Calculated properties

We ran PET-OMat-S (machine-learned potential) on rhombohedral manganese tin fluoride (MnSnF₆) (space group R-3, no. 148) (remark: not the ground state) and found that its frequency of the lowest Γ-point optical mode (negative values denote imaginary frequencies) is 76.23 1/cm.
We ran r²SCAN on trigonal CsTiO₆Br (space group P312, no. 149) and found that its frequency of the lowest Γ-point optical mode (negative values denote imaginary frequencies) is 57.04 1/cm, its mean clamped-ion dielectric constant is 3.681 and its directionally averaged long-wavelength refractive index is 1.919.
We ran r²SCAN on tetragonal calcium tin telluride (CaSnTe₂) (space group P4/mmm, no. 123) and found that its computed bandgap energy is 0.43 eV.
We ran PBEsol on orthorhombic GaBPSb (space group I2₁2₁2₁, no. 24) and found that its cell volume per atom is 18.6 Å3/atom.
When tetragonal lithium cobalt gallium sulfide (LiCo₂GaS₄) (space group I-42m, no. 121) is calculated with SCAN+rVV10, the net spin moment is 0.00 Bohr magnetons per atom.
We ran PBEsol on triclinic TlTeS (space group P1, no. 1) (+0.75% biaxial strain in the (001) plane) and found that its energy difference ΔE with respect to the unstrained lattice is 0.228 meV per atom and its average in-plane normal stress (+ tensile, − compressive) is 0.169 GPa.
We ran LDA on SnGe3O4 (space group P1) (+2.25% biaxial strain in the (001) plane) and found that its frequency of the lowest Γ-point optical mode (negative values denote imaginary frequencies) is 86.47 1/cm.
When trigonal Al₃N₂Sb (space group P3m1, no. 156) (on the lattice of Al3N2As) is calculated with HSE06 (remark: without LO-TO splitting), the highest-frequency Γ mode without LO–TO splitting is 786 1/cm.
When orthorhombic silver iron lead sulfide (Ag₂FePbS₄) (space group Fmm2, no. 42) is calculated with r²SCAN, the cell volume per atom is 23.8 Å3/atom.
We ran HSE06+D3 on monoclinic GaCl₂Br (space group C2/m, no. 12) (at 3 GPa) and found that its cell volume per atom is 26.0 Å3/atom.
We ran HSE06+D3(BJ) on tetragonal hafnium niobium telluride (Hf₂NbTe₂) (space group I4/mmm, no. 139) and found that its electronic density of states near the Fermi level (within about 0.2 eV) is 0.389 states/eV per atom.
When monoclinic MgSbSe₂Br (space group C2/m, no. 12) is calculated with r²SCAN (remark: without LO-TO splitting), the highest-frequency Γ mode without LO–TO splitting is 274 1/cm.
When MnNi7 (space group Fm-3m) (-0.75% biaxial strain in the (001) plane) is calculated with r²SCAN+rVV10, the cell volume per atom is 10.6 Å3/atom.
When rhombohedral BaSrAsBr (space group R3m, no. 160) is calculated with PET-OMAD-S (machine-learned potential), the E_form is -1.61 eV atom⁻¹.
We ran HSE06 on cubic intermetallic Mg₂ScAg (space group F-43m, no. 216) and found that its electronic density of states near the Fermi level (within about 0.2 eV) is 0.510 states/eV per atom, its average v_F is 5.140 10⁵ m/s, its isotropic shear modulus μ (Hill approximation) is 31.16 GPa, its E_VRH is 79.11 GPa, its elastic constant C11 is 74.98 GPa and its elastic constant C12 is 48.26 GPa.
We ran PBEsol on monoclinic copper bismuth chromium oxide (CuBi₂CrO₆) (space group C2/m, no. 12) (remark: doubtful) and found that its E_form is -1.28 eV atom⁻¹.
Experimentally, unstrained LaScO3 (Pnma) has a band gap of 6.0 eV (onset of optical conductivity). We ran GW (G0W0@r²SCAN) on perovskite lanthanum scandate (+1.2% uniaxial strain along [010]) and found that its computed bandgap energy is 6.59 eV.
We ran PET-OMat-S (machine-learned potential) on hcp iridium (space group P6₃/mmc, no. 194) and found that its frequency of the lowest Γ-point optical mode (negative values denote imaginary frequencies) is 108.5 1/cm.
When CdMgS2 (space group Pmn21) (+1.2% uniaxial strain along [001]) is calculated with CHGNet 0.3.0+D3(BJ) (machine-learned potential), the cell volume per atom is 23.7 Å3/atom.
When ZrIrCu (space group Cmcm) is calculated with SevenNet-0 (machine-learned potential) (remark: without LO-TO splitting), the highest-frequency Γ mode without LO–TO splitting is 193 1/cm.
When orthorhombic yttrium nickel boride (YNiB₂) (space group Amm2, no. 38) is calculated with PBEsol, the cell volume per atom is 13.3 Å3/atom.
When BTeF (space group P3m1) is calculated with rev-vdW-DF2, the cell volume per atom is 19.7 Å3/atom.
We ran HSEsol on Co2Zn2Ge (space group P-3m1) and found that its computed bandgap energy is 0.00 eV.
When monoclinic Al₄N₃P (space group Cm, no. 8) (+0.75% shear strain between [010] and [100]) is calculated with PET-OMat-S (machine-learned potential), the frequency of the lowest Γ-point optical mode (negative values denote imaginary frequencies) is 150.3 1/cm.
In experiments on LaNbO4 (C2/c), the highest zone-centre phonon is 803 cm⁻¹ (at room temperature, by Raman spectroscopy, on a polycrystal). When tetragonal LaNbO₄ (lanthanum niobate) (space group I4₁/amd, no. 141) is calculated with PET-OMat-S (machine-learned potential) (remark: without LO-TO splitting), the highest-frequency Γ mode without LO–TO splitting is 844 1/cm.
We ran HSE06 on rhombohedral lanthanum copper arsenide (LaCuAs₂) (space group R-3m, no. 166) (on the lattice of LaIrAs2) and found that its electronic density of states near the Fermi level (within about 0.2 eV) is 0.714 states/eV per atom and its average v_F is 5.475 10⁵ m/s.
We ran r²SCAN on monoclinic In₃PS₃ (space group Cm, no. 8) (remark: without LO-TO splitting) and found that its highest-frequency Γ mode without LO–TO splitting is 354 1/cm.
When orthorhombic intermetallic RuAu₅ (space group Cmmm, no. 65) is calculated with HSE06 (remark: doubtful: the cell isn't fully relaxed; without LO-TO splitting), the highest-frequency Γ mode without LO–TO splitting is 161 1/cm.
We ran r²SCAN on GaAl2As2Sb (space group I-4m2) and found that its unit cell dimension a is 4.133 Å, its lattice parameter c is 17.54 Å, its D_calc is 4.382 g/cm³, its average distance from each atom to its closest neighbor is 2.508 Å, its minimum distance from Al to its nearest neighbors is 2.483 Å and its longest center-to-vertex distance in the Al coordination polyhedron is 2.625 Å.
We ran optPBE-vdW on Cu3YAl2O6 (space group C2/m) and found that its cell volume per atom is 11.9 Å3/atom.
We ran r²SCAN on orthorhombic Ba₄SeSH₄ (space group Cmmm, no. 65) and found that its E_form is -1.29 eV atom⁻¹.
We ran HLE17 on tetragonal scandium indium aluminum nitride (ScInAl₂N₄) (space group P-4m2, no. 115) and found that its hole conductivity effective mass (directional harmonic mean) is 1.115 m_e.